TiCoCu2 (P4mm), at 6 GPa / GGA-PBE / density of states at the Fermi level: 0.450 states/eV per atom
NbMoSe3S (P3m1), +3% biaxial strain in the (0001) plane, other dimensions held / DFT-LDA / density of states at the Fermi level: 0.539 states/eV per atom
GePbC (P3m1, no. 156) / GGA-PBE / density of states at the Fermi level: 0.369 states/eV per atom
cubic perovskite SRO / GGA-PBE / density of states at the Fermi level: 0.392 states/eV per atom / near-EF spin polarization: -9.02 % / maximum local spin moment: 1.430 μB; vs observed: SrRuO3 (Pnma): ordered moment = 1.4 μB (for Ru, neutron powder diffraction)
SnGe (I-4m2, no. 119), uniaxial strain ∥ [110]: +2% / GGA-PBEsol / density of states at the Fermi level: 0.444 states/eV per atom / average vF: 12.69 10⁵ m/s / energy difference ΔE with respect to the unstrained lattice: 3.238 meV atom⁻¹ / stress along the uniaxial loading direction (positive for tension): 2.180 GPa
SnGa (P6_3mc, no. 186) / GGA-PBE / density of states at the Fermi level: 0.406 states/eV per atom / average vF: 8.894 10⁵ m/s
ZrNbN2 (I4_1/amd, no. 141) / WC / density of states at the Fermi level: 0.426 states/eV per atom
MnPdAgIn (F-43m, no. 216) / GGA-PBE / density of states at the Fermi level: 0.477 states/eV per atom / average vF: 6.888 10⁵ m/s / near-EF spin polarization: -27.58 % / maximum local spin moment: 3.822 μB